Simulation summary

When Ni4Pd3Pt (I4/mmm) (+3% biaxial strain in the (001) plane) is calculated with PBEsol, the net magnetic moment is 0.53 μB/atom.
We ran PBEsol on Pt3Cr (I4/mmm) (spins parallel) and found that its net magnetic moment is 0.49 μB/atom. As measured, Pt3Cr (Cu3Au type, Pm-3m) has a saturation moment per atom of 0.545 μB (0 K, ordered state).
When Ir2NpSi2 (P4/nmm) (+1.5% uniaxial strain along [001]) is calculated with r²SCAN+SOC (remark: not the ground state), the net magnetic moment is 0.67 μB/atom.
When Co5IrSc6 (Cmmm) is calculated with r²SCAN, the net magnetic moment is 0.11 μB/atom.
We ran PBEsol+SOC on MnMgRb2F6 (P4/mmm) (remark: not the ground state) and found that its net magnetic moment is 0.50 μB/atom.
We ran PBEsol+SOC on InCuCo3Sb (P3m1) and found that its net magnetic moment is 0.17 μB/atom.
When AgCrP2S6 (P2/c) (-1.2% uniaxial strain along [001]) is calculated with HSE12s (remark: not the ground state), the net magnetic moment is 0.30 μB/atom.
We ran LDA on L12 Fe3Ge and found that its net magnetic moment is 1.41 μB/atom. Experimentally, Fe3Ge (Pm-3m) has a net moment of 1.65 μB/atom (by magnetisation measurements).
We ran r²SCAN on Co6IrCu2Ru6 (Cm) (+1.6% uniaxial strain along [001], other dimensions held) (remark: not the ground state; doubtful: two programs disagree under PBEsol) and found that its net magnetic moment is 1.15 μB/atom.
We ran TASK on FeAl2V (Cccm) and found that its net magnetic moment is 0.64 μB/atom.
We ran BLYP on FeB2 (P6/mmm) (remark: doubtful: it relaxed to a cell whose proportions differ from the given one's by over 8%) and found that its net magnetic moment is 0.30 μB/atom.
We ran LDA on FeNi7B4 (Cmm2) (+4.5% shear strain between [001] and [010]) and found that its net magnetic moment is 0.17 μB/atom.
We ran r²SCAN on LaCr2Si2 (I4/mmm) (-1.6% uniaxial strain along [110]) and found that its net magnetic moment is 0.00 μB/atom.
We ran optPBE-vdW on Sr2Cr2O5 (Pmmm) (on the lattice of Sr2Ti2O5) and found that its net magnetic moment is 0.58 μB/atom.
When SnFe7 (I4/mmm) (on the lattice of Fe7Ge) is calculated with PBEsol (remark: doubtful), the net magnetic moment is 0.84 μB/atom.
When hcp Ni (P63/mmc) (+1.5% uniaxial strain along [0001]) is calculated with LDA, the net magnetic moment is 0.59 μB/atom. Experiment gives unstrained Ni (fcc, Fm-3m) a saturation moment per atom of 0.61 μB.